Task: estimate the MACE-MPA-0 (machine-learned potential) result for BeCdSe$_{2}$ (Pna2$_{1}$).
Answer: formation enthalpy -0.68 eV/atom

Q: What does r2SCAN+D3(BJ) give for ZrS$_{2}$ (P6$_{3}$mc) (uniaxial [0001] strain of +2.4%)?
A: The strain energy is 1.103 meV/atom and the stress along the uniaxial loading direction (positive for tension) is 0.693 GPa.

Q: What does DFT (PBEsol) give for Pb4S2SeTe (I-4m2) (remark: without LO-TO splitting)?
A: The top zone-centre optical mode is 189 cm⁻¹.

Q: What does optB88-vdW give for Sc$_{2}$S$_{2}$Se (Immm)?
A: The mean atomic volume is 22.8 A^3/atom.

Q: What does DFT (r2SCAN) give for TiCrRu5Ir (Amm2)?
A: The density of electronic states g(E) within roughly 0.2 eV on either side of the Fermi level is 0.982 states/eV per atom.

Q: What does r2SCAN+D3(BJ) give for TaS$_{2}$ (R$\bar{3}$m) (uniaxial [1$\bar{1}$00] strain of -0.8%)?
A: The a is 3.344 angstrom, the lattice constant c is 18.15 angstrom, the D$_{calc}$ is 6.914 g cm⁻³, the average nearest-neighbour interatomic distance is 2.460 angstrom, the minimum first-shell coordination distance d$_{min}$ of S is 2.460 angstrom and the distance from S to its farthest first-shell neighbor is 2.463 angstrom.
Experiment gives unstrained TaS2 (2s, P63/mmc) a density of 6.93 g/cm³ (x-ray).

Q: What does DD-RSH-CAM give for CaSnO$_{3}$ (Imma)?
A: The calculated E$_{g}$^dir is 5.157 eV.

Q: What does MS2 give for ordered Si$_{0.75}$Ge$_{0.25}$O$_{2}$ (R$\bar{3}$)?
A: The formation enthalpy is -2.24 eV/atom.

Q: What does DFT (r2SCAN) give for Pb$_{4}$GeTe$_{5}$ (Immm)?
A: The formation enthalpy is -0.38 eV/atom.

Task: estimate the GW (G0W0@r2SCAN) result for Be$_{2}$SnSiP$_{4}$ (I$\bar{4}$).
Answer: calculated E$_{g}$^dir 2.034 eV

Task: estimate the SCAN+rVV10 result for Sc$_{2}$TiAl (Fm$\bar{3}$m).
Answer: net spin moment 0.89 μB/atom

Q: What does MACE-MPA-0 (machine-learned potential) give for Pb$_{5}$S$_{2}$Se$_{2}$Te (R3m) (uniaxial [0001] strain of +1%) (remark: without LO-TO splitting)?
A: The top zone-centre optical mode is 235 cm⁻¹.

Task: estimate the DFT (PBEsol) result for Li$_{2}$BaSe$_{2}$ (I4/mmm).
Answer: Debye temperature Θ$_{D}$ from the average sound velocity 273.3 K

Q: What does DFT (r2SCAN) give for ordered HgSe$_{0.75}$S$_{0.25}$ (Amm2) (external pressure of 2 GPa)?
A: The calculated VBM–CBM gap is 0.00 eV.

Task: estimate the DFT (r2SCAN) result for LiInAs (P$\bar{3}$m1) (remark: doubtful: the gap is so narrow that the bands may be inverted).
Answer: directionally averaged hole effective mass (harmonic mean) 0.085 m_0

Task: estimate the hybrid DFT (HSE06) result for Al$_{2}$S$_{3}$ (C2/m).
Answer: average Al-site bond length (6 nearest neighbors) 2.424 angstrom

Q: What does MACE-MPA-0 (machine-learned potential) give for Pt$_{2}$ZnGa$_{2}$ (P$\bar{3}$m1)?
A: The formation enthalpy is -0.60 eV/atom.

Task: estimate the DFT (r2SCAN) result for RbGeSbBr$_{6}$ (P312) (uniaxial [0001] strain of -1%).
Answer: wavenumber of the lowest-lying optical phonon at the Brillouin zone centre (negative if imaginary) -62.95 cm⁻¹, orientationally averaged electronic relative permittivity ε$_{r}$,∞ 3.823 and n$_{avg}$ (long-wavelength limit, mean over directions) 1.955

Q: What does MACE-MPA-0 (machine-learned potential) give for Ca$_{2}$Si$_{3}$ (Immm)?
A: The wavenumber of the lowest-lying optical phonon at the Brillouin zone centre (negative if imaginary) is 134.4 cm⁻¹.

Task: estimate the DFT (PBEsol) result for pyrophanite (TiMnO3) (R-3) (remark: not the ground state; without LO-TO splitting).
Answer: top zone-centre optical mode 624 cm⁻¹
In experiments on it, the highest zone-centre phonon is 684 cm⁻¹ (ilmenite, ceramic, 300 K, Raman spectroscopy).

Q: What does DFT (r2SCAN) give for K4NiP2S8 (P-1)?
A: The wavenumber of the lowest-lying optical phonon at the Brillouin zone centre (negative if imaginary) is 29.50 cm⁻¹.

Q: What does DFT (r2SCAN) give for Cs$_{2}$RbKS$_{2}$ (P$\bar{4}$m2)?
A: The mean atomic volume is 41.3 A^3/atom.

Task: estimate the DFT (PBEsol) result for Ti$_{4}$AuAg (P4/mmm).
Answer: C$_{33}$ 169.2 GPa, C$_{44}$ 87.77 GPa, direction-averaged Drude plasma frequency 3.675 eV, basal-plane Drude plasma energy ħω_p 3.619 eV, c-axis Drude plasma frequency 3.783 eV and ⟨ρλ⟩ (orientational average) 16.12 10⁻¹⁶ Ω m²

Q: What does r2SCAN+D4 give for Zn$_{6}$SSe$_{2}$Te$_{3}$ (Pm)?
A: The average electron effective mass is 0.14 m_0.

Q: What does SevenNet-l3i5 (machine-learned potential) give for Zn$_{6}$TiO$_{8}$ (Fm$\bar{3}$m)?
A: The wavenumber of the lowest-lying optical phonon at the Brillouin zone centre (negative if imaginary) is 39.18 cm⁻¹.

Task: estimate the DFT (PBEsol) result for KLi$_{2}$Sb (R$\bar{3}$m) (remark: doubtful).
Answer: static dielectric constant ε$_{0}$ 13.2

Q: What does optB86b-vdW give for MgAg$_{2}$HfTe$_{4}$ (I$\bar{4}$2m)?
A: The average electron effective mass is 0.73 m_0.

Task: estimate the HSEsol result for In2SbAlP3As (Pm).
Answer: calculated VBM–CBM gap 0.00 eV

Q: What does HSE12s give for La$_{3}$Cu$_{2}$ (Fmmm)?
A: The calculated VBM–CBM gap is 0.00 eV.

Q: What does HSE06+BSE give for γ-H$_{4}$NBr (P4/nmm) (uniaxial [100] strain of +0.75%)?
A: The lowest direct exciton binding energy is 0.575 eV, the lowest bright exciton energy is 5.082 eV and the n(589 nm) with excitonic effects is 1.862.
In the lab, unstrained H4NBr (solid, Pm-3m) shows a refractive index of 1.711 (at 589 nm, cubic).

Q: What does HISS give for In$_{4}$GaAsSb$_{4}$ (R3m) (external pressure of 4.5 GPa) (remark: doubtful)?
A: The calculated VBM–CBM gap is 0.47 eV.

Task: estimate the rSCAN result for LiTiRhSi (F$\bar{4}$3m).
Answer: average electron effective mass 0.72 m_0